Simulation summary

Calculations on AgCuCdSnSeS<sub>3</sub> [P1, triclinic] (biaxially strained by -1.5% in the (010) plane) with r2SCAN yield a volume of 23.3 Å³/atom. Calculations on ordered Cd<sub>0.2</sub>Mg<sub>0.4</sub>Zn<sub>0.4</sub>S<sub>0.2</sub>Te<sub>0.8</sub> [Cm, monoclinic] with HSE12 yield a volume of 29.8 Å³/atom. With r²SCAN+SOC, we obtain for CaAu<sub>2</sub>Ga<sub>3</sub> [P6/mmm, hexagonal] a volume of 19.0 Å³/atom. Calculations on La2CoIrGe2 [P-4m2] with PET-OMat-S (machine-learned potential) yield a volume of 21.7 Å³/atom. With r2SCAN, we obtain for Al<sub>2</sub>BAs<sub>2</sub>Sb [Imm2, orthorhombic] a volume of 21.4 Å³/atom. Calculations on MoRu2Ni [P-6m2] with HSE06 yield a volume of 13.2 Å³/atom. Calculations on Ti<sub>6</sub>GeSi<sub>2</sub> [P-62m, hexagonal] with HSE06 yield a volume of 15.7 Å³/atom. With r²SCAN+D3(BJ), we obtain for VF<sub>5</sub> [P4/n, tetragonal] (under an applied pressure of 3 GPa) a volume of 11.6 Å³/atom. In experiments on VF5 (Pnma) at ambient pressure, the volume is 14.16 Å³/atom (diffraction). With rev-vdW-DF2, we obtain for Li<sub>2</sub>ZrCl<sub>6</sub> [R-3, rhombohedral] a volume of 22.4 Å³/atom. Calculations on ordered CaS<sub>0.25</sub>Se<sub>0.75</sub> [Cmmm, orthorhombic] (biaxially strained by -1.2% in the (001) plane) with PBEsol yield a volume of 24.1 Å³/atom. With HSE06, we obtain for K<sub>2</sub>CuBr [Cmcm, orthorhombic] a volume of 36.8 Å³/atom. Calculations on Ti<sub>10</sub>PbSi [C2/m, monoclinic] with PET-OMAD-S (machine-learned potential) yield a volume of 16.6 Å³/atom. Calculations on Y<sub>2</sub>HfIn<sub>3</sub> [P4/mmm, tetragonal] with PET-OMAD-S (machine-learned potential) yield a volume of 23.5 Å³/atom. With GFN1-xTB (tight binding), we obtain for diamond cubic Sn (biaxially strained by +4.5% in the (001) plane) a volume of 35.3 Å³/atom. In experiments on unstrained Sn (Fd-3m), the volume is 34.19 Å³/atom (diffraction). Calculations on W<sub>2</sub>IrPt [P4/mmm, tetragonal] with HSE06 yield a volume of 14.9 Å³/atom. With PBEsol, we obtain for LiBeZrAu [F-43m, cubic] a volume of 15.0 Å³/atom. With MACE-MPA-0+D3(BJ) (machine-learned potential), we obtain for SrKTlO2 [C2/m] a volume of 20.9 Å³/atom. With r2SCAN, we obtain for CsKLi2ZrSe4 [P2] a volume of 31.0 Å³/atom. With r2SCAN, we obtain for ordered Sc<sub>0.5</sub>Ga<sub>0.5</sub>N [P2/m, monoclinic] (biaxially strained by +2.4% in the (100) plane) a volume of 10.8 Å³/atom. Calculations on monoclinic Mg2Cd4TeSSe4 [C2/m, no. 12] with r2SCAN yield a volume of 22.7 Å³/atom. With r2SCAN, we obtain for CsNaCdO<sub>2</sub> [C2/m, monoclinic] a volume of 19.5 Å³/atom. With PET-OMat-S (machine-learned potential), we obtain for CaCuSiGe<sub>2</sub> [I4mm, tetragonal] a volume of 18.8 Å³/atom. With PET-OMat-S+D3(BJ) (machine-learned potential), we obtain for Cs<sub>2</sub>Li<sub>4</sub>Br<sub>5</sub>Cl [I-42m, tetragonal] a volume of 28.2 Å³/atom. With PET-OMAD-S (machine-learned potential), we obtain for MgCdTe2 [R3m] (-3% uniaxial strain along [0001]) a volume of 33.4 Å³/atom.